First-principles data

We ran rev-vdW-DF2 on Al3 As2 Sb1 (Imm2, #44) (remark: without LO-TO splitting) and found that its maximum zone-center phonon frequency (no LO-TO splitting) is 345 cm-1.
We ran PBEsol on Al6 N1 P5 (P31m, #157) (+1.2% biaxial strain in the (0001) plane) and found that its ε_s is 11.6.
When Ga1 In1 N1 Sb1 (P3m1, #156) is calculated with PBE (remark: without LO-TO splitting), the maximum zone-center phonon frequency (no LO-TO splitting) is 511 cm-1.
We ran PET-MAD-S 1.6+D3(BJ) (machine-learned potential) on As2 Hg1 K4 (R3̄m, #166) (remark: without LO-TO splitting) and found that its maximum zone-center phonon frequency (no LO-TO splitting) is 236 cm-1.
We ran LDA on C2 Ge1 Sn2 (Imm2, #44) (remark: doubtful: the cells may differ in a second way, such as a distortion that only some of them made, so their differences needn't come from the stated change) and found that its electronic DOS in a window of about ±0.2 eV centered on the Fermi energy is 0.281 states/eV per atom.
When unstrained O3 Sr1 Ti1 (perovskite, Pm-3m) is measured, the smallest direct gap is 3.75 eV (ellipsometry). We ran B3LYP on O3 Sr1 Ti1 (Amm2, #38) (-1.5% uniaxial strain along [001]) and found that its calculated min. direct gap is 4.241 eV.
We ran r²SCAN+rVV10 on Ga2 S2 Te1 (I4₁md, #109) and found that its calculated bandgap energy is 2.37 eV.
Experiment gives unstrained ScCuO2 (P63/mmc) a = 3.223, c = 11.413 Å. When hexagonal delafossite ScCuO₂ (+2.4% biaxial strain in the (10-10) plane) is calculated with PBEsol, the unit cell dimension c is 11.55 Å, the density is 4.526 g cm⁻³, the average nearest-neighbor distance is 1.910 Å, the shortest bond length from O to its first coordination sphere is 1.845 Å, the longest center-to-vertex distance in the O coordination polyhedron is 1.845 Å and the out-of-plane strain normal to (101̄0) is -1.915 %.
When Zr2NbMo2C5 (I4/mmm) is calculated with PBE, the electronic DOS in a window of about ±0.2 eV centered on the Fermi energy is 0.403 states/eV per atom.
We ran PBEsol on Hf2 N5 Nb2 Zr1 (R3m, #160) (+3.6% uniaxial strain along [11-20]) and found that its volume per atom is 11.2 Å^3/atom.
When Ge1 Si7 (P4̄m2, #115) is calculated with GFN1-xTB (tight binding), the second-order elastic constant C33 is 125.7 GPa, the second-order elastic constant C44 is 54.89 GPa, the Poisson's ratio (Voigt–Reuss–Hill average) is 0.272, the estimated Vickers hardness (empirical correlation) is 6.748 GPa, the polycrystalline longitudinal sound velocity is 7.537 km s⁻¹ and the transverse acoustic velocity v_T in polycrystalline form is 4.217 km s⁻¹.
When Co12 Ta1 Ti3 (R3̄m, #166) is calculated with EAM (force field), the volume per atom is 12.6 Å^3/atom.
Measurements on MoN (P63mc) find a volume of 10.01 Å³/atom (diffraction). When NiAs-type MoN (P63/mmc) is calculated with PBE, the volume per atom is 10.2 Å^3/atom.
We ran PET-MAD-S 1.6 (machine-learned potential) on C2 Hf1 Ta1 (P2/m, #10) (P2/m order) and found that its B_0 is 237 GPa.
When C2 Ge3 Si3 Sn2 (R3m, #160) (-2.4% biaxial strain in the (0001) plane) is calculated with SevenNet-l3i5 (machine-learned potential) (remark: doubtful: it relaxed to a cell whose proportions differ from the given one's by over 8%), the elastic strain energy is 3.204 meV per atom and the mean in-plane stress σ_∥ (positive = tensile) is -1.182 GPa.
When Ba3 O9 Sn2 Zr1 (P3̄m1, #164) is calculated with SevenNet-l3i5 (machine-learned potential), the B_0 is 145 GPa.
We ran PET-MAD-S 1.6 (machine-learned potential) on laffittite (AgHgAsS₃) (-4.5% biaxial strain in the (001) plane, other dimensions held) and found that its elastic strain energy is 28.71 meV per atom and its mean in-plane stress σ_∥ (positive = tensile) is -4.993 GPa.
When Al3 La1 Ni1 (I4mm, #107) is calculated with PET-OMat-S (machine-learned potential), the lowest optical phonon frequency at Γ (imaginary shown as negative) is 99.16 cm-1.
When Ge1 Ni4 Si3 (Pm, #6) (-1% uniaxial strain along [010]) is calculated with PW91, the electronic DOS in a window of about ±0.2 eV centered on the Fermi energy is 0.316 states/eV per atom.
We ran r2SCAN on Si5 Ti1 W3 (Cm, #8) and found that its electronic DOS in a window of about ±0.2 eV centered on the Fermi energy is 0.353 states/eV per atom.
We ran r2SCAN on O3 Sn1 Ti1 (Imma, #74) (remark: doubtful) and found that its harmonic mean of the directional hole effective masses is 0.383 m₀.
When C3 Ge1 Mo3 Sn1 (P3m1, #156) (at 20 GPa) is calculated with PET-OMat-S (machine-learned potential), the volume per atom is 13.9 Å^3/atom.
When LaB12Pb (P4/mmm) (+1% biaxial strain in the (001) plane) is calculated with PET-MAD-S 1.6 (machine-learned potential), the elastic strain energy is 2.517 meV per atom and the mean in-plane stress σ_∥ (positive = tensile) is 3.822 GPa.
We ran rSCAN on PtCu4 (R-3m) (+1.5% biaxial strain in the (0001) plane, other dimensions held) and found that its electronic DOS in a window of about ±0.2 eV centered on the Fermi energy is 0.331 states/eV per atom.